YNi2B2C [I4/mmm], (114) surface, no spin by r²SCAN -> work function 4.0 eV
C2GaTi4(20-21) surface [P6_3/mmc] by r2SCAN+rVV10 -> work function 3.8 eV
Ca2LaRh(010) surface [Cmcm] by r²SCAN -> work function 2.9 eV
Pd2Sb2Sr(201) surface [P4/nmm] by r²SCAN -> work function 3.8 eV
OSc4(010) surface [Cmce] by PBEsol -> work function 3.5 eV
Ge2Rh4Y(211) surface [Pnma] by r²SCAN -> work function 4.0 eV
A15 SiV3(100) surface [Pm-3n] by PBEsol -> work function 4.0 eV [measured: SiV3 (A15 (beta-tungsten structure), Pm-3n): work function = 4.4 eV ((001) face, previous measurement quoted)]
GaIn2Na(010) surface [Pnma] by r2SCAN+rVV10 -> work function 3.8 eV
La5Au2 [C2/c], (11-1) surface by r²SCAN -> work function 2.8 eV
delta-NNb(100) surface by r²SCAN -> work function 3.0 eV [measured: NNb (Fm-3m): work function = 4.72 eV (MOCVD film, few at.% C and O)]
Pd2Y3Zn9(031) surface [Immm] by r²SCAN -> work function 3.5 eV
InLa2Te(010) surface [Cmcm] by r2SCAN+rVV10 -> work function 3.3 eV
Co3Ni7 [C2/m], (510) surface by r²SCAN -> work function 4.9 eV
Cu3Li2(001) surface [P-1] by r²SCAN -> work function 3.3 eV
Hf3Zr(21-32) surface [P6_3/mmc] by r²SCAN -> work function 3.5 eV
SnSb3 [R-3m], (10-14) surface by r2SCAN+rVV10 -> work function 4.7 eV
Sc3Se [Cmcm], (021) surface by r²SCAN -> work function 3.2 eV
CdN2W(11-28) surface [P6_3/mmc] by r²SCAN -> work function 4.5 eV
B20 AlPd(210) surface by r²SCAN -> work function 4.5 eV
Nb2Si [I4/mcm], (112) surface by r²SCAN -> work function 3.9 eV
AuPb4Pt2(10-11) surface [R-3m] by r²SCAN -> work function 3.9 eV
NdPd2Sn2(100) surface [P4/nmm] by r²SCAN -> work function 4.2 eV
AlNi2Y2(013) surface [Immm], no spin by r²SCAN -> work function 3.4 eV
MgNi2O5(010) surface [Cmcm] by r²SCAN -> work function 4.8 eV